Calculated properties

Ti-In compound Ti7In4 (space group R-3m) / DFT-PBEsol / electronic density of states near the Fermi level (within about 0.4 eV): 1.351 states/eV per atom / spin polarisation in the vicinity of the Fermi level: -1.28 % / maximum site-projected spin moment: 0.135 Bohr magnetons
Ge3Si2C (space group P3m1), at 2 GPa / rMS-RPBEl / electronic density of states near the Fermi level (within about 0.4 eV): 0.114 states/eV per atom
AgTaNbSb3 (silver tantalum niobium antimonide) (space group I212121), on the lattice of CuTaNbSb3 / DFT-PBEsol / electronic density of states near the Fermi level (within about 0.4 eV): 0.511 states/eV per atom
MoCo2Pt (space group I4/mmm) / DFT-PBEsol / electronic density of states near the Fermi level (within about 0.4 eV): 1.193 states/eV per atom / maximum site-projected spin moment: 0.907 Bohr magnetons
marcasite cobalt dinitride / SCAN+rVV10 / electronic density of states near the Fermi level (within about 0.4 eV): 0.278 states/eV per atom / spin polarisation in the vicinity of the Fermi level: -12.63 % / maximum site-projected spin moment: 0.485 Bohr magnetons
YLuAu4O8 (yttrium lutetium gold oxide) (space group I-4), on the lattice of YLuCu4O8 / DFT-PBEsol / electronic density of states near the Fermi level (within about 0.4 eV): 0.502 states/eV per atom
BaCuTeO6 (space group P312) / DFT-r2SCAN / electronic density of states near the Fermi level (within about 0.4 eV): 0.461 states/eV per atom
Ga2B4N3P3 (space group P3m1) / HSEsol / electronic density of states near the Fermi level (within about 0.4 eV): 0.089 states/eV per atom
HfCoSi (hafnium cobalt silicide) (space group Pnma) / DFT-HSE06 / electronic density of states near the Fermi level (within about 0.4 eV): 0.475 states/eV per atom
Ti2NbCo4Ge4 (space group Immm) / DFT (LDA) / electronic density of states near the Fermi level (within about 0.4 eV): 0.778 states/eV per atom
WTa2Al8 (space group C2/m) / DFT-r2SCAN / electronic density of states near the Fermi level (within about 0.4 eV): 0.358 states/eV per atom
orthorhombic perovskite CaVO3 / SOGGA / electronic density of states near the Fermi level (within about 0.4 eV): 0.395 states/eV per atom / spin polarisation in the vicinity of the Fermi level: 16.08 % / maximum site-projected spin moment: 0.265 Bohr magnetons
Ba-Mg-Ag-Al compound BaMgAg2Al (space group F222), I-4m2 order / N12 / electronic density of states near the Fermi level (within about 0.4 eV): 0.585 states/eV per atom
ScV2B6 (scandium vanadium boride) (space group P6/mmm), P6/mmm order with 42% unlike pairs / HSEsol / electronic density of states near the Fermi level (within about 0.4 eV): 0.223 states/eV per atom
zeta phase FeZn13, +1.2% biaxial strain in the (001) plane / r2SCAN+rVV10 / electronic density of states near the Fermi level (within about 0.4 eV): 0.270 states/eV per atom
Np-Sn compound NpSn3 (space group Pm-3m) / DFT-PBEsol / electronic density of states near the Fermi level (within about 0.4 eV): 1.659 states/eV per atom / highest Γ-point phonon frequency of the simulation cell: 154.2 cm^-1 / maximum site-projected spin moment: 3.752 Bohr magnetons; vs expt.: ordered moment 0.29 μB (AuCu3 type, for Np, from Mössbauer effect, not neutrons)
ZrNbSe3Te (space group Pm), -3% biaxial strain in the (001) plane / optB88-vdW / electronic density of states near the Fermi level (within about 0.4 eV): 0.498 states/eV per atom
spinel MgV2O4 / MGGAC (remark: not the ground state) / electronic density of states near the Fermi level (within about 0.4 eV): 0.493 states/eV per atom / spin polarisation in the vicinity of the Fermi level: 99.95 % / maximum site-projected spin moment: 1.859 Bohr magnetons; vs expt.: ordered moment 0.47 μB (for V, the component along c, at a low temperature, by neutron diffraction, on a single crystal)
Hf-Ni compound Hf9Ni11 (space group I4/m) / BEEF-vdW / electronic density of states near the Fermi level (within about 0.4 eV): 0.699 states/eV per atom
CoNi5Si6 (cobalt nickel silicide) (space group Pmm2) / DFT-HSE06 / electronic density of states near the Fermi level (within about 0.4 eV): 0.154 states/eV per atom
Sr2YScPd4Zn4 (space group C2/m) / BLYP / electronic density of states near the Fermi level (within about 0.4 eV): 0.600 states/eV per atom
Cu4Sn2SeSTe4 (space group Cm), on the lattice of Cu4Ge2SeSTe4 / MS-B86bl / electronic density of states near the Fermi level (within about 0.4 eV): 0.200 states/eV per atom
Cu3AsSe4 (space group Pc) / TM / electronic density of states near the Fermi level (within about 0.4 eV): 0.615 states/eV per atom
IrGe4 (iridium germanide) (space group P3121), -3% biaxial strain in the (0001) plane / DFT-PBEsol / electronic density of states near the Fermi level (within about 0.4 eV): 0.257 states/eV per atom / ΔE vs. the undeformed cell: 24.00 meV per atom / average in-plane normal stress (+ tensile, − compressive): -7.639 GPa